Calculated properties

formula; space group; system; experiment; theory; remark; average volume per atom [Å³/atom]
BaNiSn3; No. 107; biaxial ε∥ = +1%, (001) plane; -; SG4; -; 25.0
AuTa4; No. 87; biaxial ε∥ = +1%, (110) plane; -; r2SCAN meta-GGA; -; 18.0
MgTe; R-3m; +1% uniaxial strain along [11-20]; unstrained MgTe (P63mc): volume 32.42 Å³/atom (diffraction); r²SCAN+rVV10; -; 33.2
silicon(IV) oxide (SiO2); No. 14; biaxial ε∥ = +1.5%, (100) plane; unstrained SiO2 (P3221): volume 12.57 Å³/atom (diffraction); DFT (PBEsol); -; 15.5
Sn2ZrF8; C2/m; -; -; rVV10; -; 17.1
C4TaTi4V3; No. 160; -; -; DFT (PBEsol); -; 12.1
zinc germanium diphosphide (ZnGeP2); No. 21; -; ZnGeP2 (I-42d): volume 20.05 Å³/atom (diffraction); HSE06 hybrid DFT; -; 20.1
AlMn3; No. 225; -; -; SevenNet-0 (machine-learned potential); not the ground state; 11.7
MgAgAs-type GePtTi; -; biaxial ε∥ = +1.5%, (110) plane; -; MACE-MPA-0 (machine-learned potential); -; 18.2
Co3Fe8Ni; No. 12; -; -; SevenNet-l3i5 (machine-learned potential); -; 11.6
Ag2GeMgSSe3; No. 8; -; -; DFT (PBEsol); -; 24.3
CaClNSr; No. 160; -; -; r2SCAN meta-GGA; -; 20.9